We ran r2SCAN on magnesium cadmium zinc telluride (MgCd2ZnTe4) in R3m, no. 160 (R3m order with 10% unlike pairs) and found that its atomic volume is 33.2 Å³/atom. We ran HSE06 on the Cr-Sn compound Cr4Sn in I4/m, no. 87 and found that its atomic volume is 12.8 Å³/atom. When cadmium aluminate in P21/m, no. 11 (-1% biaxial strain in the (001) plane) is calculated with PET-MAD-S 1.6 (machine-learned potential), the atomic volume is 10.1 Å³/atom. We ran MS-B86bl on the Mn-Co-Pb compound MnCo2Pb in Fm-3m, no. 225 (+0.75% uniaxial strain along [001]) and found that its atomic volume is 14.0 Å³/atom. We ran PBEsol on the Ag-Zn compound Ag3Zn in Fm-3m, no. 225 and found that its atomic volume is 16.0 Å³/atom. When Rb4In4Po3Te in Cm, no. 8 is calculated with PBEsol, the atomic volume is 40.2 Å³/atom. We ran EAM (force field) on the Co-Al-Cu compound Co5AlCu in I4mm, no. 107 (+0.8% biaxial strain in the (001) plane) (remark: doubtful: it relaxed to a cell whose proportions differ from the given one's by over 8%) and found that its atomic volume is 12.0 Å³/atom. We ran r2SCAN on Cd2Hg2SSe3 in P3m1, no. 156 and found that its atomic volume is 28.4 Å³/atom. When In2O2Te in I4/mmm, no. 139 is calculated with r2SCAN, the atomic volume is 17.7 Å³/atom. When copper tungsten sulfide (CuWS4) in P2/c, no. 13 is calculated with PBEsol, the atomic volume is 16.7 Å³/atom. We ran LDA on calcium thallium arsenide (CaTl2As2) in P63/mmc, no. 194 and found that its atomic volume is 26.8 Å³/atom. When C12H12N2Te2 in P-1, no. 2 is calculated with r2SCAN+D3(BJ), the atomic volume is 11.2 Å³/atom. As measured, it has a volume of 11.63 Å³/atom (93 K, diffraction). When the Hf-Ta-W compound HfTa3W4 in P4/mmm, no. 123 is calculated with PET-OMat-S (machine-learned potential), the atomic volume is 17.4 Å³/atom. We ran MACE-MPA-0 (machine-learned potential) on strontium lanthanum palladium arsenide (SrLaPd2As2) in Imm2, no. 44 and found that its atomic volume is 23.2 Å³/atom. We ran PET-OMat-S (machine-learned potential) on hafnium ruthenium germanide (Hf2RuGe2) in P4/mbm, no. 127 and found that its atomic volume is 17.3 Å³/atom. When Heusler FeCo2In in Fm-3m is calculated with SevenNet-0 (machine-learned potential), the atomic volume is 13.3 Å³/atom. In experiments on it, the volume is 11.67 Å³/atom (diffraction). We ran HSE06 on the Zr-Ga compound ZrGa6 in Fm-3m, no. 225 and found that its atomic volume is 18.6 Å³/atom. When gallium aluminum phosphide (GaAl4P5) in I-4m2, no. 119 is calculated with GFN1-xTB (tight binding), the atomic volume is 21.6 Å³/atom. We ran MACE-MPA-0 (machine-learned potential) on the Ir-Ni-Pd compound IrNiPd4 in Amm2, no. 38 (+1.5% biaxial strain in the (001) plane) and found that its atomic volume is 14.8 Å³/atom. When cobalt nickel silicide (CoNiSi4) in Pmmn, no. 59 (-3% biaxial strain in the (100) plane) is calculated with WC, the atomic volume is 12.3 Å³/atom. When C6H13ClN2 in Cmc21 is calculated with MACE-MPA-0+D3(BJ) (machine-learned potential), the atomic volume is 9.3 Å³/atom. Measurements on it find a volume of 8.63 Å³/atom (295 K, diffraction). We ran PBEsol on Ge2N2O in Cmc21, no. 36 and found that its atomic volume is 14.0 Å³/atom. In the lab, Ge2N2O (Cmc21) shows a volume of 13.68 Å³/atom (diffraction). We ran MACE-MPA-0 (machine-learned potential) on the Cr-Ir compound Cr5Ir in P4/mmm, no. 123 (at 2 GPa) and found that its atomic volume is 12.3 Å³/atom. We ran PBEsol+U on EuPd3B in Pm-3m and found that its atomic volume is 16.0 Å³/atom. In experiments on it, the volume is 14.78 Å³/atom (diffraction). When the Mn-Pt-Co compound MnPt2Co in I4/mmm, no. 139 is calculated with PBEsol (remark: not the ground state), the atomic volume is 13.3 Å³/atom. When vacancy-ordered double perovskite potassium hexachlorostannate in Fm-3m, no. 225 (-2% biaxial strain in the (001) plane) is calculated with r2SCAN, the atomic volume is 27.2 Å³/atom. In experiments on unstrained K2SnCl6 (Fm-3m), the volume is 27.64 Å³/atom (diffraction). We ran PBEsol on nickel platinum silicide (NiPt3Si8) in Pm-3m, no. 221 (-1.2% biaxial strain in the (110) plane) and found that its atomic volume is 15.2 Å³/atom. When Ti4NO in I41md, no. 109 is calculated with PET-OMat-S (machine-learned potential), the atomic volume is 12.4 Å³/atom. When SnGe4Te5 in Cm, no. 8 is calculated with PBEsol, the atomic volume is 27.1 Å³/atom. We ran OFR2 on the Mg-Hf-Ni compound MgHfNi4 in F-43m, no. 216 (-3.6% biaxial strain in the (001) plane) and found that its atomic volume is 12.4 Å³/atom. We ran SevenNet-0 (machine-learned potential) on the Mg-Ta-Rh compound MgTaRh2 in P4/mmm, no. 123 (remark: doubtful: it relaxed to a cell whose proportions differ from the given one's by over 8%) and found that its atomic volume is 16.2 Å³/atom. When KUCuTe3 in Cmcm is calculated with PBEsol, the atomic volume is 30.5 Å³/atom.